intermetallic PtPdCu$_{2}$ [Fm$\bar{3}$m] by MACE-MPA-0 (machine-learned potential) => average volume per atom 13.8 A^3/atom
In$_{3}$GaP$_{3}$As [Pm], at 2 gigapascals by PET-MAD-S 1.6 (machine-learned potential) => average volume per atom 24.2 A^3/atom
francium rubidium hydride (Fr$_{2}$RbH$_{3}$) [I4/mmm] by r2SCAN => average volume per atom 32.1 A^3/atom
rubidium scandium chloride (RbSc$_{2}$Cl$_{7}$) [Cmmm], -3% isotropic strain within the (001) plane by r2SCAN => average volume per atom 25.1 A^3/atom
Cs3RbAu2Sb2 [Pm] by r2SCAN+SOC => average volume per atom 41.6 A^3/atom
calcium tin sulfide (CaSnS$_{2}$) [P4/nmm], starting structure Pmn2_1 by SCAN0 => average volume per atom 24.2 A^3/atom
AgAlSe2 [R-3m] by HSE06 => average volume per atom 23.3 A^3/atom; vs measured: AgAlSe2 (I-42d): volume = 23.83 Å³/atom (diffraction)
GeSi$_{2}$ [I4$_{1}$/amd], +1.6% isotropic strain within the (001) plane by r2SCAN => average volume per atom 21.3 A^3/atom
AgZnSH [R$\bar{3}$m] by r2SCAN => average volume per atom 15.5 A^3/atom
lithium silver aluminum telluride (LiAg$_{2}$Al$_{3}$Te$_{6}$) [P31m] by r2SCAN => average volume per atom 26.9 A^3/atom
scandium vanadium nitride (Sc$_{3}$VN$_{4}$) [Cmmm] by MACE-MPA-0 (machine-learned potential) => average volume per atom 10.6 A^3/atom
intermetallic RuCu$_{3}$Al$_{4}$ [P4/mmm] by SOGGA => average volume per atom 12.9 A^3/atom
intermetallic Pt$_{3}$Zn [Cmmm] by HSEsol+SOC => average volume per atom 14.4 A^3/atom; vs measured: Pt3Zn (Pm-3m): volume = 14.75 Å³/atom (diffraction)
beta-V2O5 [P21/m] by HSE06+D3(BJ) => average volume per atom 11.1 A^3/atom; vs measured: V2O5 (Pmmn): volume = 12.91 Å³/atom (diffraction)
InGeS$_{3}$ [P$\bar{3}$1m] by r2SCAN+D3(BJ) => average volume per atom 22.5 A^3/atom
magnesium ruthenium germanide (MgRu$_{2}$Ge$_{2}$) [I4/mmm] by MACE-MPA-0 (machine-learned potential) => average volume per atom 17.2 A^3/atom